Computed values

Formula & Symmetry & System & Method & Computed VBM–CBM gap [eV] & measured \\
\hline
Pt$_{4}$Pd$_{5}$Zn & Pmmm, #47 & - & DFT-PBEsol & 0.00 & - \\
HfNb$_{2}$Si$_{2}$ & P4/mbm, #127 & (100) facet, t$_{film}$ = 10.2 Å & DFT-PBEsol & 0.00 & - \\
TaCrN & P31m & (10-10) surface, 13.1 Å film & DFT-HSE06 & 0.00 & - \\
Hf$_{2}$Se & - & slab cut parallel to the (0001) plane, t ≈ 12 Å, outermost Hf atoms replaced with Sn & DFT-r2SCAN & 0.00 & - \\
Cd$_{4}$HgSeTe$_{4}$ & Imm2, #44 & (100) facet, t$_{film}$ = 6.8 Å & HSEsol & 1.98 & - \\
TaMnCo$_{2}$ & Fm$\bar{3}$m, #225 & (110) facet, t$_{film}$ = 4.2 Å & DFT-PBEsol & 0.00 & - \\
MgCd$_{2}$Se$_{3}$ & C2/m, #12 & (110) facet, t$_{film}$ = 11.2 Å & DFT-HSE06 & 1.62 & - \\
AlB$_{2}$P$_{2}$As & I$\bar{4}$m2, #119 & (100) facet, t$_{film}$ = 8.6 Å & DFT-r2SCAN & 0.00 & - \\
Nb$_{2}$VSi$_{2}$ & P4/mbm, #127 & (101) facet, t$_{film}$ = 12.4 Å & HISS & 0.00 & - \\
CsRbH$_{2}$Br$_{3}$Cl & C2, #5 & - & DFT-HSE06 & 5.41 & - \\
NiCo & P2/m & - & DFT-HSE06 & 0.00 & - \\
SrZn$_{2}$Ge$_{2}$ & P4/nmm, #129 & (100) facet, t$_{film}$ = 4.3 Å & HSE12s & 0.00 & bulk SrZn2Ge2 (I4/mmm): band gap 0 eV (metallic, no gap) \\
CdO & - & slab cut parallel to the (110) plane, thickness ≈ 11 Å & DFT-r2SCAN & 0.43 & - \\
cubic CaZrF$_{6}$ & Fm$\bar{3}$m, #225 & (001) facet, t$_{film}$ = 12.8 Å & HSE03 & 8.56 & - \\
BeCd$_{3}$Te$_{4}$ & I$\bar{4}$2m, #121 & - & PBE0 & 2.60 & - \\
CrCu$_{8}$ & I4/mmm, #139 & (110) facet, t$_{film}$ = 10.8 Å & HISS & 0.00 & - \\